DFT (r2SCAN) predicts that BaAu3Bi3 (P6_3/m, hexagonal) has a mean atomic volume of 28.6 Å³ per atom.
r2SCAN+rVV10 predicts that Dy3Co3Zn (Cmcm, orthorhombic) has a mean atomic volume of 18.5 Å³ per atom.
r2SCAN+rVV10 gives TaNbC2 (R-3m) a mean atomic volume of 11.1 Å³ per atom.
hybrid DFT (HSE06) gives y-Y2Si2O7 a mean atomic volume of 12.9 Å³ per atom. When it is measured, the volume is 12.79 Å³/atom (diffraction).
r2SCAN+rVV10 gives K3BiSe3 (P2_13, cubic) a mean atomic volume of 32.5 Å³ per atom. As measured, K3BiSe3 (P213) has a volume of 32.79 Å³/atom (100 K, diffraction).
DFT (r2SCAN) predicts that Mg2Pt3Sn2 (R3m, rhombohedral) has a mean atomic volume of 18.5 Å³ per atom.
DFT (r2SCAN) predicts that Pt3Cu2 (I4/mmm) (no spin) has a mean atomic volume of 13.8 Å³ per atom.
r2SCAN+rVV10 predicts that InGeSb (P-3m1, trigonal) has a mean atomic volume of 30.8 Å³ per atom.
r2SCAN+rVV10 predicts that Mo2SeS3 (P-6m2) has a mean atomic volume of 18.7 Å³ per atom.
DFT (r2SCAN) gives Ba2ZnMoO6 (Fm-3m, cubic) a mean atomic volume of 13.3 Å³ per atom.
hybrid DFT (HSE06) predicts that SrCaGa4O8 (P2_1/c, monoclinic) has a mean atomic volume of 13.9 Å³ per atom.
r2SCAN+rVV10 predicts that HgCrTeO6 (C2/c, monoclinic) has a mean atomic volume of 12.6 Å³ per atom.
DFT (r2SCAN) gives Ag16Hg7RhGe8S32 (P1) a mean atomic volume of 23.0 Å³ per atom.
DFT (r2SCAN) predicts that Sr6Rh5O15 (R32, rhombohedral) has a mean atomic volume of 13.6 Å³ per atom.
r2SCAN+U gives Ba16Co15SbO48 (P-1, triclinic) a mean atomic volume of 13.5 Å³ per atom.
r2SCAN+rVV10 predicts that UTaC2 (R-3m, rhombohedral) has a mean atomic volume of 12.8 Å³ per atom.
HSEsol gives Zn8AlSi7Sb16 (I-4, tetragonal) a mean atomic volume of 26.9 Å³ per atom.
r2SCAN+rVV10 predicts that LiNi2Cu3 (P4mm) has a mean atomic volume of 11.0 Å³ per atom.
r2SCAN+rVV10 gives Sb2SiTe4 (R3m, rhombohedral) a mean atomic volume of 30.4 Å³ per atom.
r2SCAN+rVV10 gives Ba2CuScO4 (P4/mmm) a mean atomic volume of 16.8 Å³ per atom.
r2SCAN+rVV10 predicts that PbTi2O6 (C2/m, monoclinic) has a mean atomic volume of 11.9 Å³ per atom.
DFT (r2SCAN) predicts that BaPt (P6_3/mmc, hexagonal) has a mean atomic volume of 31.0 Å³ per atom. As measured, it has a volume of 30.01 Å³/atom (293 K, diffraction).
DFT (r2SCAN) predicts that Hf7W(P2O7)8 (P1, triclinic) has a mean atomic volume of 14.6 Å³ per atom.
DFT (r2SCAN) predicts that LaNi4Cu (P-6m2, hexagonal) has a mean atomic volume of 14.2 Å³ per atom.
DFT (r2SCAN) gives NbNiOs (Amm2, orthorhombic) a mean atomic volume of 14.3 Å³ per atom.
DFT (r2SCAN) gives Mn2Ga2Sn (C2/m) a mean atomic volume of 17.9 Å³ per atom.
DFT (r2SCAN) gives Y4As3 (R-3m, rhombohedral) a mean atomic volume of 26.9 Å³ per atom.
r2SCAN+rVV10 gives Ga15HfSe40 (P1) a mean atomic volume of 25.5 Å³ per atom.
DFT (r2SCAN) predicts that V3Mn3Si2 (R3m) has a mean atomic volume of 11.8 Å³ per atom.
DFT (r2SCAN) gives YMn4Al8 (I4/mmm, tetragonal) a mean atomic volume of 15.5 Å³ per atom.
optB86b-vdW predicts that GeSe3 (P2_1/m, monoclinic) has a mean atomic volume of 24.6 Å³ per atom.
hybrid DFT (HSE06) predicts that SrMg2(PO4)2 (P2_1/c, monoclinic) has a mean atomic volume of 14.0 Å³ per atom.